Calculated properties

## orthorhombic Hf3Pt2NiSi3 (hafnium platinum nickel silicide) (space group Imm2, #44)
PBEsol results
V/N: 17.4 Å³ per atom

## 4H-tin disulfide, pressurized to 4 GPa
r2SCAN+rVV10 results
V/N: 21.0 Å³ per atom

## monoclinic intermetallic Co2Pt2Cu3 (space group C2/m, #12), (001) in-plane biaxial strain of -0.75%
MACE-MPA-0 (machine-learned potential) results
V/N: 12.9 Å³ per atom

## CdGa4P4S (space group R3m)
HSE06 results
V/N: 21.2 Å³ per atom

## tetragonal intermetallic VPd6In (space group P4/mmm, #123), pressurized to 10 GPa
MACE-MPA-0 (machine-learned potential) results
V/N: 14.9 Å³ per atom

## HfPd2Te3Se3 (space group P3m1)
r2SCAN results
V/N: 25.8 Å³ per atom

## orthorhombic CZTS (Cu2ZnSnS4) (space group Aem2, #39)
PBEsol results
V/N: 19.7 Å³ per atom
lab value: Cu2ZnSnS4 (I-4): volume = 20.02 Å³/atom (293 K, diffraction)

## orthorhombic ordered Sn0.125Ge0.625Si0.25 (space group Pmm2, #25)
PET-OMat-S (machine-learned potential) results
V/N: 24.3 Å³ per atom

## monoclinic TlCuSnTe3 (thallium copper tin telluride) (space group P2_1/m, #11)
SOGGA results
V/N: 28.1 Å³ per atom

## rhombohedral Li7NbO6 (lithium niobium oxide) (space group R3, #146)
MACE-MPA-0 (machine-learned potential) results
V/N: 9.6 Å³ per atom

## SrVCoP2 (space group I-4m2)
MACE-MPA-0 (machine-learned potential) results
V/N: 18.0 Å³ per atom

## Ba3SrO4 (space group Amm2)
HSE06 results
V/N: 25.9 Å³ per atom

## C4H5NO3 (space group P212121), at 3 GPa
rVV10 results
V/N: 7.9 Å³ per atom
lab value: C4H5NO3 (P212121) at ambient pressure: volume = 9.60 Å³/atom (295 K, diffraction)

## tetragonal Ca2BaNP (space group P4/mmm, #123), pressurized to 3 GPa
HSE12s results
V/N: 23.3 Å³ per atom

## Ag4Mg5In (space group P4/mmm)
SCAN+rVV10 results
V/N: 18.3 Å³ per atom

## SrZn2Te3 (space group P-3m1)
WC results
V/N: 26.8 Å³ per atom